Crystal  Space group  Case  Functional  Remark  Result  experiment
YTl<sub>2</sub>BiSeS<sub>3</sub>  #6  -  DFT-PBEsol  -  average electron effective mass 0.25 m₀  -
AgZnVO<sub>4</sub>  #82  (100) in-plane biaxial strain of +1.6%  DFT-HSE06  -  c lattice constant 8.315 Å; theoretical density 4.310 g/cm^3; average nearest-neighbor distance 1.840 Å; minimum distance from Ag to its nearest neighbors 2.405 Å; longest center-to-vertex distance in the Ag coordination polyhedron 2.415 Å; (100) out-of-plane strain -1.880 %  -
Pd<sub>4</sub>CuAuSn<sub>4</sub>  #12  -  OFR2  doubtful: it includes the strain energy of another functional's geometry  mixing enthalpy with respect to P-3m1 Pd<sub>2</sub>AuSn<sub>2</sub> and P-3m1 Pd<sub>2</sub>CuSn<sub>2</sub> 3.419 meV atom⁻¹  -
Zr<sub>4</sub>HfRu  #123  -  DFT-r2SCAN  -  c-axis resistivity scaling figure of merit (ρ<sub>0λ</sub>) 32.57 10⁻¹⁶ Ω m²  -
Cs2Al2P2S  C2/m  -  RPA@r2SCAN  -  ΔH<sub>f</sub> -1.04 eV per atom  -
AgHg<sub>2</sub>AlTe<sub>4</sub>  #121  under an applied pressure of 6 GPa  DFT-PBEsol  -  V/N 29.0 A^3/atom  -
LuHBr  R-3m  -  BEEF-vdW  doubtful: the average over energy may be far from the value at the Fermi level itself, and can even change the other way  density of states N(E) averaged over approximately E<sub>F</sub> ± 0.2 eV 0.158 states/eV per atom  -
Zr<sub>3</sub>TiBi<sub>2</sub>As<sub>2</sub>  #156  -  DFT-PBEsol  -  ΔH<sub>f</sub> -0.83 eV per atom  -
PtZnF6  R-3  -  DFT-PBEsol  -  V/N 12.4 A^3/atom  volume 12.37 Å³/atom (diffraction)
ZnRh<sub>2</sub>NiC  #123  -  DFT (LDA)  -  density of states N(E) averaged over approximately E<sub>F</sub> ± 0.2 eV 0.266 states/eV per atom  -
CoNiCuSn<sub>2</sub>  #156  -  DFT (LDA)  -  V/N 15.1 A^3/atom  -
ZrRhPdAl  #216  -  DFT-PBEsol  without LO-TO splitting  ω<sub>max</sub>(Γ) 256 cm-1  -